compound & symmetry & system & method & remark & result & lab value \\
\hline
Ba$_{2}$WPN$_{5}$ & P$\bar{1}$, No. 2 & - & r2SCAN & - & theoretical smallest direct gap 1.93 eV & - \\
Ru3O8 & P21/c & - & r2SCAN+U & - & formation energy -0.72 eV/atom & - \\
sodalite-type LaB$_{3}$C$_{3}$ & - & - & HSE06, on r2SCAN's cells & - & pressure coefficient of the HSE06 band gap 4.9 meV per GPa; HSE06 bandgap deformation potential dE_g/dlnV -1.24 eV & - \\
ThFe2B2 & Fddd & - & r2SCAN & - & formation energy -0.26 eV/atom & - \\
V$_{2}$AlAs$_{3}$ & P6$_{3}$/mcm, No. 193 & - & r2SCAN+rVV10 & - & formation energy -0.48 eV/atom & - \\
Ba$_{4}$Bi$_{2}$O$_{9}$ & P2$_{1}$/c, No. 14 & (101) facet & r2SCAN & may be polar & surface energy per unit area 0.67 J/m2 & - \\
Sr$_{3}$Fe$_{2}$B$_{4}$C$_{4}$AsP & Pcca, No. 54 & - & r2SCAN & - & magnetization M 0.00 μB per atom & - \\
Co$_{3}$Ni$_{2}$PdCu$_{4}$ & P4/mmm, No. 123 & - & r2SCAN & - & formation energy -0.02 eV/atom & - \\
Sr$_{2}$NiRhO$_{6}$ & I4/m, No. 87 & - & r2SCAN+U & - & bulk elastic modulus 148 GPa & - \\
Cd$_{3}$IrO$_{6}$ & P2/c, No. 13 & - & r2SCAN & - & V/N 12.4 Å3/atom & - \\
TcAg2Zn & P-31m & - & r2SCAN & - & V/N 15.6 Å3/atom & - \\
NaAgFe$_{2}$S$_{4}$ & P2$_{1}$, No. 4 & - & HSE06 & - & theoretical smallest direct gap 2.23 eV & - \\
Sc$_{2}$NbO$_{5}$ & P2$_{1}$/c, No. 14 & - & r2SCAN & - & formation energy -3.40 eV/atom & - \\
LiCaGe$_{3}$ & P$\bar{3}$m1, No. 164 & temperature: melting, phases: both & ab initio molecular dynamics (r2SCAN, at a learned potential's melting point) & - & solid-phase volume V$_{s}$ at the calculated T$_{m}$ (AIMD) 21.99 Å3/atom & - \\
MnTiVO$_{4}$ & Imma, No. 74 & - & r2SCAN+U & - & ρ 4.59 g cm⁻³; ΔE vs. competing phases 5 meV/atom; electronic DOS g(E$_{F}$) 0.18 per eV per atom & - \\
MnRhO$_{2}$(SeO$_{3}$) & P2$_{1}$/c, No. 14 & - & r2SCAN+U+rVV10 & - & theoretical electronic band gap 1.07 eV & - \\
Zr$_{18}$Ti$_{5}$Mo$_{3}$Co$_{2}$ & P$\bar{6}$m2, No. 187 & - & r2SCAN & - & ρ 6.60 g cm⁻³; ΔE vs. competing phases 60 meV/atom; cohesive energy of the solid 5.46 eV/atom; electronic DOS g(E$_{F}$) 1.14 per eV per atom & - \\
Hf$_{2}$VMoSb$_{2}$ & P$\bar{4}$m2, No. 115 & - & r2SCAN & - & V/N 19.5 Å3/atom & - \\
CuSc$_{2}$O$_{4}$ & P2$_{1}$2$_{1}$2$_{1}$, No. 19 & - & r2SCAN & - & magnetization M 0.00 μB per atom & - \\
Ba$_{3}$V$_{4}$Ag$_{3}$ & P2$_{1}$/m, No. 11 & - & r2SCAN & - & V/N 27.8 Å3/atom & - \\
HgCdSi2P4 & I-4 & - & r2SCAN+rVV10 & - & ρ 4.88 g cm⁻³; ΔE vs. competing phases 4 meV/atom; cohesive energy of the solid 3.44 eV/atom & - \\
Mo$_{2}$CoSn & Pmmm, No. 47 & - & r2SCAN & - & ρ 9.89 g cm⁻³; ΔE vs. competing phases 235 meV/atom; cohesive energy of the solid 4.58 eV/atom; electronic DOS g(E$_{F}$) 0.68 per eV per atom & - \\
Zr$_{2}$TeBr$_{2}$ & P6$_{3}$/mmc, No. 194 & (0001) facet & r2SCAN+D4 & - & E$_{vac}$ − E$_{F}$ 3.57 eV & - \\
Al$_{2}$VO$_{4}$ & P4$_{1}$22, No. 91 & (001) facet & r2SCAN+U & may be polar & surface energy per unit area 1.90 J/m2 & - \\
SrNi$_{4}$CuSi$_{3}$ & Cmcm, No. 63 & - & r2SCAN & - & bulk elastic modulus 136 GPa & - \\
lithium pyroarsenate & P$\bar{1}$, No. 2 & - & r2SCAN & - & formation energy -1.93 eV/atom & - \\
Zn$_{2}$Ta$_{2}$O$_{7}$ & P$\bar{1}$, No. 2 & - & HSE06 & - & theoretical electronic band gap 4.92 eV & - \\
Bi$_{4}$O$_{7}$ & P$\bar{1}$, No. 2 & - & G0W0 with spin-orbit coupling & - & theoretical electronic band gap 2.33 eV & band gap = 1.89 eV (optical gap quoted from earlier work) \\
Ba$_{3}$Y$_{2}$P$_{4}$ & R3, No. 146 & - & r2SCAN & - & V/N 29.8 Å3/atom & - \\
LuCoC & P2$_{1}$/c, No. 14 & - & r2SCAN & - & ρ 10.36 g cm⁻³; ΔE vs. competing phases 161 meV/atom; cohesive energy of the solid 5.79 eV/atom; electronic DOS g(E$_{F}$) 0.53 per eV per atom & - \\
Fe2PdAl3 & Pmmm & - & r2SCAN & - & maximum atomic magnetic moment μ$_{max}$ 2.15 μB; μ$_{0M}$ 0.00 T; absolute value of the spin polarization at E$_{F}$ 0.00 %; energy gain of the FM state over the most stable alternative spin configuration -36 meV per magnetic atom & - \\
V9In2Bi & P-3c1 & (10-10) surface & r2SCAN & - & surface energy per unit area 1.67 J/m2 & - \\